Simulation summary

At the r2SCAN+rVV10 level, Sr2ZnS3 (Pnma) shows a rigidity modulus of 33 GPa and a modulus of elasticity of 83 GPa.
At the DFT (r2SCAN) level, dolomite-type CaSn(BO3)2 shows a volume of 11 Å³ per atom. When it is measured, the volume is 10.96 Å³/atom (diffraction).
At the r2SCAN+U+rVV10 level, CuCrO2 (P63/mmc) shows a rigidity modulus of 56 GPa and a modulus of elasticity of 153 GPa.
According to r2SCAN+rVV10, RbInBr2 (R-3m) has a volume of 38 Å³ per atom.
At the DFT (r2SCAN) level, chalcopyrite CuGaS2 shows a volume of 19 Å³ per atom. Experimentally, it has a volume of 18.75 Å³/atom (diffraction).
According to DFT (r2SCAN), TaMn2 (P63/mmc) has an energy release (−ΔE) on reactive uptake of N2 of 5.35 eV per molecule and a relative mass taken up as N2 in the first step of 1.6 %.
At the hybrid DFT (HSE06) level, mullite-type Bi2Fe4O9 shows a largest site-resolved magnetic moment of 3.99 μ_B, a saturation magnetisation μ_0M_s of 0.00 T and a FM stabilisation energy against the most favourable competing order of -186 meV per magnetic atom. Measurements on it find an ordered moment of 3.52 μB (single crystal, for Fe, 15 K, single-crystal neutron diffraction).
At the DFT (r2SCAN) level, the MoZn7(100) surface (Fm-3m) shows a surface energy σ of 1.2 J m⁻².
According to hybrid DFT (HSE06), BaYCuS3 (Cmcm) has a calculated lowest direct bandgap of 2.37 eV and a calculated Eg (with SOC) of 2.11 eV.
At the HSE06, with r2SCAN's spin-orbit correction level, SbAs3Te6 (Cm) (light: sun, lifetime: 1, gap: HSE06, bands: semilocal) shows a calculated band-gap energy (Eg) in the PV cell of 0.56 eV.
According to r2SCAN+rVV10, Sb2Se (P-3m1) has a mass per unit volume of 6.14 g/cm3, an energy above the convex hull of competing phases of 19 meV atom⁻¹, a cohesive energy (E_coh) of 2.89 eV per atom and a DOS(EF) of 0.04 per eV per atom.
At the r2SCANh level, Zn3WN4 (Pmn2_1) shows a total magnetic moment per atom of 0.0 μB/atom.